Calculated properties

formula; symmetry; case; lab value; functional; average volume per atom [Å³/atom]
MoW3S8; Imm2, #44; -; -; r2SCAN+D3(BJ); 17.9
Sn3Ge5; R3m, #160; -; -; MACE-MPA-0 (machine-learned potential); 27.7
SnNi8Ca3; R3m, #160; at 5 GPa; -; PBEsol; 13.8
Ni3As2O8; P-1, #2; -; Ni3As2O8 (Cmce): volume 10.51 Å³/atom (diffraction); PBEsol; 11.6
Ag3W5; C2/m, #12; -; -; PET-OMat-S (machine-learned potential); 16.6
Rb2InH5; P4/mmm; -; -; PET-OMAD-S (machine-learned potential); 18.9
stannite-type ZnCu2GeSe4; -; at 0.5 GPa; ZnCu2GeSe4 (I-42m) at ambient pressure: volume 21.73 Å³/atom (diffraction); r2SCAN; 21.6
Ga2CuNi3Hf2; P3m1, #156; +1.5% uniaxial strain along [0001]; -; PET-OMat-S (machine-learned potential); 14.7
HgCd5STe5; Pmm2, #25; -; -; PBEsol; 32.5
BaMo2O4; Imma; -; -; SCAN+rVV10; 14.2
InGa3Te2Se2; Cm; -3% uniaxial strain along [010]; -; r2SCAN+D3(BJ); 28.3
ZnAgCuSiSe2Te2; C2, #5; -; -; PBEsol; 24.8